Calculated properties

With DFT-PBEsol, we obtain for SnGe$_{2}$N$_{4}$ (Cc, No. 9) (remark: doubtful: it includes the strain energy of another functional's geometry) a formation energy from the elements of 0.05 eV atom⁻¹.
With r2SCAN+D3(BJ), we obtain for Cl on the S site in defect chalcopyrite zinc thiogallate (I$\bar{4}$, No. 82) (substitution level 1/20) (remark: doubtful: it includes the strain energy of another functional's geometry) a ΔE$_{sub}$ of 1.42 eV.
Calculations on ordered TiGe$_{0.5}$Si$_{1.5}$ (P2, No. 3) with r2SCAN+SOC yield a density of electronic states g(E) within roughly 0.4 eV on either side of the Fermi level of 0.340 states/eV per atom.
With DFT-PBE, we obtain for a bcc iron(001) slab (Im$\bar{3}$m, No. 229) (7.1-Å-thick slab) an avg. NN distance r$_{NN}$ of 2.453 Å, a distance between the top and bottom atomic planes of the slab of 5.727 Å and a minimum interatomic distance of 2.445 Å.
With DFT-r2SCAN, we obtain for a ScCd$_{3}$(0001) slab (P6$_{3}$/mmc, No. 194) (9.6-Å-thick slab) an E$_{vac}$ − E$_{F}$ of 3.97 eV.
Calculations on the (11$\bar{2}$0) face of FePd (iron palladium) (R$\bar{3}$m, No. 166) (8.1-Å-thick slab) with DFT-r2SCAN yield a density of electronic states g(E) within roughly 0.2 eV on either side of the Fermi level of 0.715 states/eV per atom, a spin polarization P close to the Fermi level of -68.06 % and a maximum local spin moment of 3.240 μ_B.
Calculations on Pb$_{2}$BiSbS$_{6}$ (C2/m, No. 12) with DFT-PBE yield a formation energy from the elements of -0.21 eV atom⁻¹.
Calculations on an ordered Ga$_{0.5}$Al$_{0.5}$N(11$\bar{2}$0) slab (P3m1, No. 156) (6.3-Å-thick slab) with DFT-PBEsol yield a theoretical VBM–CBM gap of 2.26 eV.
With DFT-r2SCAN, we obtain for a PtCuO$_{2}$(110) slab (Pmna, No. 53) (8.2-Å-thick slab) an E$_{vac}$ − E$_{F}$ of 5.09 eV.
Calculations on BiSb$_{3}$Se$_{2}$Te$_{4}$ (Cm, No. 8) with DFT (LDA) (remark: doubtful) yield a directionally averaged hole effective mass (harmonic mean) of 0.291 m₀.
With DFT-r2SCAN, we obtain for a neutral Ti monovacancy (site 1 of 2) in BaSr$_{2}$Ti$_{3}$O$_{9}$ (P4/mmm, No. 123) (cell size N$_{atoms}$ = 30) (remark: doubtful: the cell's symmetry or starting geometry may have kept it from a lower structure) a mean radial shift ⟨Δr⟩ of the defect's first neighbours (negative if inward) of 0.072 Å and a maximum host-atom displacement of 0.099 Å.
With DFT-PBE, we obtain for HfTiV$_{2}$O$_{8}$ (C222, No. 21) a density of electronic states g(E) within roughly 0.4 eV on either side of the Fermi level of 0.421 states/eV per atom, a spin polarization P close to the Fermi level of 95.54 % and a maximum local spin moment of 1.149 μ_B.
Calculations on NiPt (R$\bar{3}$m, No. 166) with revPBE yield a density of electronic states g(E) within roughly 0.2 eV on either side of the Fermi level of 1.506 states/eV per atom, an average electron speed at the Fermi level of 3.209 10⁵ m/s, a spin polarization P close to the Fermi level of -71.90 % and a maximum local spin moment of 0.829 μ_B. Experimentally, Ni0.5Pt0.5 (alloy, Fm-3m) has an ordered moment of 0.28 μB (for Ni, magnetic diffuse neutron scattering).
Calculations on an isolated sheet of SnSSe (C2/m, No. 12) (number of layers: 1) with DFT (LDA) yield an energy of cleavage of 0.22 J/m^2.
With MACE-MPA-0 (machine-learned potential), we obtain for InAlO$_{3}$ (Cm, No. 8) an average volume per atom of 11.8 Å³ per atom.
Calculations on a Pb$_{2}$SnSe$_{2}$Te(110) slab (I4/mmm, No. 139) (6.1-Å-thick slab) with DFT (LDA) yield an avg. NN distance r$_{NN}$ of 2.798 Å, a distance between the top and bottom atomic planes of the slab of 3.275 Å and a minimum interatomic distance of 2.757 Å.